DFT results

CaHgCl4 [Pc] / G0W0 with spin-orbit coupling / calculated bandgap energy: 4.18 eV
monoclinic RaBa3Nb4O14 [P2_1] / r²SCAN / calculated bandgap energy: 3.36 eV
β-magnesium molybdate / HSE06 / calculated bandgap energy: 5.17 eV [experiment: optical gap = 4.97 eV (the energy at which the edge's Urbach tails converge, from 100 to 500 K, by optical absorption, on a single crystal)]
orthorhombic CdIn2Te2 [Cmc2_1] / HSE06 / calculated bandgap energy: 0.20 eV
rhombohedral Zn3Ga2Se6 [R3] / r²SCAN / calculated bandgap energy: 1.72 eV
Na2PbSnF6 [R3] / DD-r2SCANH with spin-orbit coupling / calculated bandgap energy: 6.40 eV
NaICl6 [R-3] / r2SCAN+rVV10 / calculated bandgap energy: 2.72 eV
rhombohedral Na2Sn2O3 [R32] / r²SCAN / calculated bandgap energy: 1.89 eV
Sr4Bi2O [I4mm] / HSE06 / calculated bandgap energy: 1.44 eV
trigonal Cs3Sb2I9 (cesium antimony iodide) [P-3m1] / HSE06 / calculated bandgap energy: 1.83 eV [experiment: band gap = 2.05 eV (layered perovskite)]
Al4Sb2O9 [P321] / r²SCAN / calculated bandgap energy: 3.50 eV
orthorhombic DySbOSe2 [Pmn2_1] / HSE06 (remark: 4f levels left out) / calculated bandgap energy: 0.19 eV
monoclinic LiAl(TeO3)2 [P2_1/c] / HSE06 / calculated bandgap energy: 4.42 eV
NaLiCu2O4 [P-1] / HSE06 / calculated bandgap energy: 2.38 eV
Sn3F8 [P21/c] / r2SCAN+rVV10 / calculated bandgap energy: 3.76 eV
CsAgF6 [R-3] / HSE06 / calculated bandgap energy: 3.70 eV